First-principles data

PBE0@PBE gives As$_2$LuPZn$_3$ (P-6m2, #187) a calculated bandgap energy of 2.1 eV.

DFT-PBE predicts that Al$_2$CS (R3m, #160) ((0001) plane strained biaxially by -3.6%, remaining dimensions unchanged) has a strain energy per atom of 38.62 meV atom⁻¹ and an average in-plane stress (tensile positive) of -11.83 GPa.

DFT-PBE predicts that YGaN2 (R-3m) (on the lattice of YInN2) (remark: doubtful) has an orientationally averaged electronic relative permittivity ε$_r$,∞ of 10.73 and a directionally averaged long-wavelength refractive index of 3.276.

DFT-PBEsol gives CaNiGeH (P4/nmm) (-1% biaxial strain in the (100) plane) an electronic density of states near the Fermi level (within about 0.2 eV) of 0.357 states/eV per atom, a strain energy per atom of 1.341 meV atom⁻¹ and an average in-plane stress (tensile positive) of -1.290 GPa.

vdW-DF2 gives C (R-3m) (+1% uniaxial strain along [1-100]) a strain energy per atom of 2.708 meV atom⁻¹ and a tension-positive uniaxial stress of 9.279 GPa.

DFT-PBEsol gives O$_3$SiSn (Amm2, #38) an electron effective mass m* of 0.46 m₀.

Experiment gives unstrained SiO2 (P6222) a volume of 13.23 Å³/atom (diffraction). DFT-PBE predicts that beta-quartz silica (biaxial ε$_∥$ = +2%, (0001) plane) has an average volume per atom of 14 Å³ per atom.

PBE+D4 gives Al$_5$As$_6$Ga$_2$InSb$_2$ (Pm, #6) (remark: doubtful: it includes the strain energy of another functional's geometry) an enthalpy of formation of -0.3 eV/atom.